Within r2SCAN+rVV10, CdAl2SiAs4 (I-42m) is found to have a magnetic moment of 0.0 μB per atom. In2AlAs3 (Cmc21) was studied in r2SCAN+rVV10, where its shear modulus G equals 33 GPa and its E equals 84 GPa. Interstitial H in InN (F-43m) was studied in the study of a defect (r2SCAN, against HSE06's band edges), where its E_form (mid-gap Fermi level, growth conditions favoring the defect) equals 0.12 eV. Within r²SCAN, Ba2EuZn2 (Cmcm) is found to have a bulk modulus of 16 GPa. CaPm31N31S (P1) was studied in HSEsol, where its density equals 7.94 g/cm3 and its energy relative to competing phases equals 29 meV atom⁻¹. BiMg2InO6 (R3) was studied in HSE06, where its magnetic moment equals 0.0 μB per atom. In2Se2S (I41/amd) was studied in r2SCAN+rVV10, where its volume per atom equals 27 Å3/atom. Within r²SCAN, the (001) surface of Sc15Hf6Hg4Cd2B36 (C2/m) is found to have a WF of 4.3 eV. The (011) surface of MnP-type palladium monosilicide was studied in RPBE, where its ΔE_H (RPBE) equals -0.50 eV. A neutral missing titanium atom in titanium(II) oxide (Pm-3m) (Ti-rich conditions) was studied in r²SCAN, where its E_form equals 2.8 eV. Within the study of a defect (r2SCAN+rVV10, along one configuration coordinate), a substitutional nitrogen impurity at the oxygen site in ilmenite-type zinc metatitanate is found to have a width of the acceptor-related luminescence band at room temperature of 0.66 eV and a defect electron-phonon coupling strength (Huang-Rhys S) of 16.9. Ni19FeO20 (P-1) was studied in r2SCAN+U, where its shear modulus G equals 94 GPa and its E equals 246 GPa. Within r2SCAN+rVV10, SrIn2Se2 (R-3m) is found to have a shear modulus G of 22 GPa and an E of 56 GPa. Within r2SCAN+rVV10, CsIrTe2 (R-3m) is found to have a shear modulus G of 29 GPa and an E of 73 GPa. The (2-1-12) surface of La8(CN2)3N6 (P-31m) was studied in r²SCAN, where its r2SCAN-calculated energy of nondissociative adsorption of CH4 equals -0.16 eV. Within r²SCAN, Hf8O15F2 (P-1) is found to have a bulk modulus of 144 GPa. Within r2SCAN+rVV10, WMoSe2S2 (P-6m2) is found to have a density of 7.10 g/cm3, an energy relative to competing phases of 20 meV atom⁻¹ and an atomisation energy per atom of 5.14 eV/atom. The (211) surface of Nb3WB4 (Amm2) was studied in r²SCAN, where its surface formation energy equals 3.0 J/m2. Y9Co8Ga2Al5 (Pm) was studied in r²SCAN, where its shear modulus G equals 40 GPa and its E equals 101 GPa. The (010) surface of Ni3Sn (Pmmn) (spin-unpolarized) was studied in r²SCAN, where its surface formation energy equals 1.6 J/m2. Within r2SCANh, chalcopyrite copper iron disulfide is found to have a calculated direct band gap of 1.48 eV, a density of 4.17 g/cm3 and an energy relative to competing phases of -44 meV atom⁻¹. Experimentally, CuFeS2 (I-42d) has a density of 4.2 g/cm³. Experimentally, CuFeS2 (I-42d) has a smallest direct gap of 0.76 eV (film, spectroscopic ellipsometry). Within HSE06, In2SnO5 (Cmcm) is found to have a magnetic moment of 0.0 μB per atom. Cu3Mn2TaO6 (C2/m) was studied in r2SCAN+U+rVV10, where its density equals 6.35 g/cm3 and its energy relative to competing phases equals 85 meV atom⁻¹. Mg2SiO4 (Fd-3m) was studied in TASK, where its calculated band gap E_g equals 7.5 eV. Measurements on Mg2SiO4 (forsterite, Pnma) find an optical gap of 7.5 eV (single crystal, onset of absorption, possibly excitonic, band gap may be higher, optical transmission). Within r2SCAN+rVV10, CdPtO2(OH)2 (C2/m) is found to have a ΔH_f of -1.0 eV/atom. AcSc11Te12 (C2/m) (no spin) was studied in r2SCAN+rVV10, where its volume per atom equals 26 Å3/atom. Within r²SCAN, the (11-21) surface of CuZn2ScO4 (P-3m1) is found to have a surface formation energy of 1.3 J/m2. Hg3Te2Se (Imm2) was studied in r2SCAN+rVV10, where its magnetic moment equals 0.0 μB per atom. Within r2SCAN+rVV10, SrCaO2 (R-3m) is found to have a volume per atom of 15 Å3/atom. Within r²SCAN, the (10-2) surface of Hg2Zn2Se3S (C2) is found to have a surface formation energy of 0.3 J/m2. Within r²SCAN, Cu3Al2 (Cmcm) is found to have a ΔH_f of -0.2 eV/atom. As measured, Cu3Al2 (phase not stated) has a formation enthalpy of -26.2 kcal/mol (298 K). Within a learned potential, on slabs that it relaxed and DFT didn't, Ba3IrO6 (P21/c) is found to have an area-weighted surface energy of the Wulff shape (MLIP-relaxed slabs, no DFT relaxation) of 0.91 J/m2, an area fraction of the dominant facet family in the Wulff shape (MLIP-relaxed slabs, no DFT relaxation) of 37 %, a flatness of the equilibrium crystal shape from slabs relaxed with a machine-learning potential rather than DFT of 1.11, an elongation of the Wulff polyhedron based on surface slabs relaxed by a machine-learned force field instead of DFT of 1.05 and a Wulff shape sphericity (MLIP-relaxed slabs, no DFT relaxation) of 0.93.